DFT results

* ZnGePAs in R3m, +1% biaxial strain in the (0001) plane: vdW-DF-cx N(E) within ~0.2 eV of EF 0.226 states/eV per atom, average vF 4.270 10⁵ m/s
* elemental silicon-I: CHGNet 0.3.0 (machine-learned potential) V/N 20 Å³ per atom [experiment: volume = 20.02 Å³/atom (diffraction)]
* CuPt-ordered InGaAs2 in R3m, -1% biaxial strain in the (0001) plane: PET-OMAD-S (machine-learned potential) min. optical phonon freq. at Γ (imag. as negative) 41.66 cm-1
* SbGaSe2Te in Cm, #8: PBE+D3 N(E) within ~0.2 eV of EF 0.177 states/eV per atom
* anatase HfO2 in I41/amd, -0.5% biaxial strain in the (001) plane: MACE-MPA-0+D3(BJ) (machine-learned potential) V/N 14 Å³ per atom [experiment: unstrained HfO2 (P21/c): volume = 11.53 Å³/atom (diffraction)]
* zirconium orthogermanate (ZrGeO4) in P4/nbm, #125: DFT (PBEsol) theoretical lowest direct band-gap energy E_dir 3.637 eV
* ordered Cd0.5Hg0.5Se in R3m, #160, -2% biaxial strain in the (0001) plane: PET-OMAD-S (machine-learned potential) V/N 28 Å³ per atom
* 2H-aluminium nitride, +1.5% shear strain between [0001] and [1-100]: DFT (PBEsol) (remark: without LO-TO splitting) highest Γ-point phonon frequency 715 cm-1 [experiment: AlN (F-43m): highest zone-centre phonon = 646 cm⁻¹ (film, infrared spectroscopic ellipsometry)]
* Ca2IrO4 in Cmce: MACE-MPA-0 (machine-learned potential) (remark: without LO-TO splitting) highest Γ-point phonon frequency 664 cm-1
* ZrSi3O8 in P3, #143, -0.8% uniaxial strain along [0001]: RPBE theoretical Eg 5.3 eV
* PbSnBr2I2 in R3m, #160: DFT-LDA V/N 35 Å³ per atom
* HgBe2SeTe2 in I-4m2, #119: WC (remark: doubtful) bulk modulus 67 GPa
* Cd3Hg3S5Se in P3m1: PET-OMAD-S (machine-learned potential) heat of formation -0.4 eV per atom
* TiSi3C4 in P3m1, #156: MACE-MPA-0 (machine-learned potential) C44 91.12 GPa
* K5NBr2 in P4/mmm, #123: DFT (PBEsol) (remark: doubtful) N(E) within ~0.2 eV of EF 0.190 states/eV per atom
* ordered Ta0.5Nb0.5P in P-6, #174: DFT (PBE) V/N 18 Å³ per atom
* Sc2Ge2S5 in P-3m1, #164: PET-MAD-S 1.6 (machine-learned potential) (remark: doubtful: it includes the strain energy of another functional's geometry) heat of formation -1.3 eV per atom
* ordered Ge0.25Si0.75 in P3m1, #156: rSCAN V/N 21 Å³ per atom
* ordered Ge0.5Sn2.5C in R3m, #160: DFT (PBEsol) V/N 22 Å³ per atom
* CdMnTe2 in Cm, #8, +1.5% uniaxial strain along [100]: HSE06 hybrid DFT magnetic moment per atom 0.0 Bohr magnetons per atom
* In6AlAs7 in Cm, #8, +1.6% uniaxial strain along [100]: r2SCAN meta-GGA elastic strain energy 1.312 meV atom⁻¹, longitudinal stress in uniaxial tension (+) or compression (−) 0.965 GPa
* ordered Ga0.5Al0.5P in Cm, #8, -1.5% uniaxial strain along [010]: SevenNet-0 (machine-learned potential) elastic strain energy 1.180 meV atom⁻¹, longitudinal stress in uniaxial tension (+) or compression (−) -1.211 GPa
* T1-phase sodium metaniobate in Cmcm, #63: DFT (PBEsol) energy relative to the Pm-3m phase -16.80 meV atom⁻¹
* MoRe3S4Te4 in R3m, #160: PET-MAD-S 1.6 (machine-learned potential) (remark: without LO-TO splitting) highest Γ-point phonon frequency 391 cm-1
* HfSnS2Se2 in Pm, #6: DFT-LDA (remark: doubtful: it includes the strain energy of another functional's geometry) heat of formation -0.9 eV per atom
* Ga2AlN3 in P3m1, #156, +2.25% shear strain between [1-100] and [0001]: PBE0@PBE theoretical lowest direct band-gap energy E_dir 4.042 eV [experiment: Ga2AlN3 (alloy, P63mc): band gap = 4.09 eV (film, photoluminescence peak)]
* TiMoN in C2, #5: SevenNet-l3i5 (machine-learned potential) bulk modulus 220 GPa
* Mn6SnO8 in Immm, #71: r2SCAN meta-GGA largest on-site spin moment 4.370 μB
* 51R-SiC in R3m, +1.6% biaxial strain in the (0001) plane: PET-OMat-S (machine-learned potential) V/N 11 Å³ per atom [experiment: unstrained SiC (51-layer polytype, R3m): volume = 10.34 Å³/atom (diffraction)]
* In2GaAsSb2 in P3m1, #156: r2SCAN meta-GGA V/N 31 Å³ per atom
* Cu3Al5 in Pm: DFT (PBE) V/N 14 Å³ per atom
* In2GaP3 in P3m1, #156, +1.5% biaxial strain in the (0001) plane, other dimensions held: GFN1-xTB (tight binding) elastic strain energy 5.365 meV atom⁻¹, average in-plane normal stress (+ tensile, − compressive) 2.225 GPa